First-principles data

formula  space group  system  functional  remark  result  measured
Mg2Pt4AlGa3  Fmm2  -  BEEF-vdW  doubtful: it includes the strain energy of another functional's geometry  ΔE_mix vs. Pmmn MgPt₂Ga₂ and Pmmn MgPt₂Al₂ 1.071 meV/atom  -
In₇NP₆  Cm, no. 8  silicon-on-indium substitution (site 3 of 7), site fraction 1/21  HSE06  -  theoretical ε(lowest unoccupied) − ε(highest occupied) 0.000 eV  -
Ca₃STe₂ (11-20)  P-3m1, no. 164  film thickness 4.3 Å  HSE06  -  ⟨d_NN⟩ 2.835 Å; film thickness measured between the outermost atomic centers 2.792 Å; smallest interatomic separation 2.653 Å  -
Ag₆Au₇  R-3m, no. 166  -  r2SCAN  -  DOS near E_F (about ±0.4 eV) 0.256 states/eV per atom  -
SnIn₈Ca₂  Cmmm, no. 65  scandium-on-calcium substitution, site fraction 1/6  HISS  -  DOS near E_F (about ±0.4 eV) 0.414 states/eV per atom  -
SnAu₂Sb  R-3m, no. 166  -  PET-OMAD-S (machine-learned potential)  -  ΔH_f -0.05 eV/atom  -
Mo₃S₂Se₄  Cm, no. 8  2D slab, 1 layer thick  r2SCAN  doubtful  electron affinity (EA) 3.87 eV  -
Pd2GeSi  P4mm  (110) surface, 19.3 Å film  OFR2  -  vacuum work function 4.62 eV  -
V2Al3  P4132  -  LDA  -  DOS near E_F (about ±0.4 eV) 0.982 states/eV per atom  -
AgIn3As2Te2  P-4m2  Ga substituting for In (next to 2 As and 2 Te), 1 in 12  SCAN+rVV10  -  theoretical ε(lowest unoccupied) − ε(highest occupied) 0.000 eV  -
V₄Ni₃CuO₁₄  P1, no. 1  -  r2SCAN  -  magnetic moment per atom 0.32 μB/atom  -
Sn₂Zn₂La₃  Immm, no. 71  -  PBEsol  -  ΔH_f -0.63 eV/atom  -
wolframite-type scandium niobate  -  gallium-on-scandium substitution, site fraction 1/4  HSE06  -  theoretical largest gap near E_F 5.065 eV; theoretical ε(lowest unoccupied) − ε(highest occupied) 5.065 eV  undoped ScNbO4 (monoclinic wolframite-type, P2/c): band gap = 4.8 eV (powder, UV-vis diffuse reflectance)
KNbO₃ (potassium niobate)  Amm2, no. 38  barium-on-potassium substitution, site fraction 1/6  LDA  doubtful: it includes the strain energy of another functional's geometry  substitutional energy -2.91 eV  -
GeS₂ (germanium disulfide)  P4₂/nmc, no. 137  selenium-on-sulfur substitution, site fraction 1/16  r2SCAN+D3(BJ)  -  a-axis lattice constant 3.488 Å; unit cell dimension c 11.05 Å; mean dopant–neighbour distance over the 2 closest atoms 2.352 Å; lattice volume change on a per-atom basis 1.064 %  -
Al2Te2ClI  Cm  neutral Cl vacancy, 36-atom cell, from the pure elements  PET-OMat-S (machine-learned potential)  doubtful: it includes the strain energy of another functional's geometry  formation enthalpy 3.36 eV  -
BiSb₅Se₉  Cm, no. 8  -  rev-vdW-DF2  -  ΔE_mix vs. R-3m Bi₂Se₃ and R-3m Sb₂Se₃ 0.461 meV/atom  -
Zr5Te4  I4/m  Au substituting for Zr (12-fold site), 1 in 15  TASK  -  DOS near E_F (about ±0.4 eV) 0.496 states/eV per atom  -
PtZrSSe₃  Pm, no. 6  2D slab, 3 ML  rVV10  doubtful: the gap is so narrow that the bands may be inverted  CBM effective mass 0.63 m0  -
FeCoPt2  I4/mmm  -  HSE06  -  theoretical band-gap energy 0.00 eV  -
RhNiF₆ (10-10)  R-3, no. 148  film thickness 4.3 Å  HSE12s  doubtful: this k-mesh is coarse for a metal  electron affinity (EA) 8.20 eV  -
ZrMnY₂S₆  R3, no. 146  neutral native sulfur interstitial, 30-site supercell  r2SCAN  -  net magnetic moment of the simulation cell (spin only) 15 μB; largest single-site spin moment (m_max) 4.418 μB  -
CsNaPtAs2  Cmcm  (100) surface, 13.6 Å film  HSE06  -  theoretical band-gap energy 1.21 eV  -
NiAs-type aluminum phosphide (10-10)  -  film thickness 18.6 Å  LDA  doubtful: it includes the strain energy of another functional's geometry  surface energy σ 1.35 J/m^2  -